Computed values

Crystal	Space group	System	expt.	Theory	Remark	Result
Ge3Si5	Pmm2	-	-	B3LYP	-	theoretical smallest direct gap 1.850 eV
HfSi5N8	R-3m	-	-	PET-OMat-S (machine-learned potential)	-	formation energy -0.92 eV per atom
Cu₅S₃Se₂	R3m	-	-	MACE-MPA-0 (machine-learned potential)	-	volume 19.2 Å³ per atom
KRbAl₂Ge₂O₈	P3	biaxial ε∥ = +3%, (0001) plane	-	HSE06	-	theoretical band gap 5.15 eV
ScInN₂	P4/mmm	-	-	SevenNet-l3i5 (machine-learned potential)	without LO-TO splitting	highest zone-center phonon frequency 472 cm⁻¹
wurtzite BP	P6₃mc	-	BP (F-43m): volume 11.77 Å³/atom (diffraction)	r2SCAN+rVV10	-	volume 11.6 Å³ per atom
Hf₂RuNi	P4/mmm	-	-	PBEsol	-	volume 16.0 Å³ per atom
Y2Ag5Al	R-3m	-	-	PET-OMat-S (machine-learned potential)	-	bulk modulus 76 GPa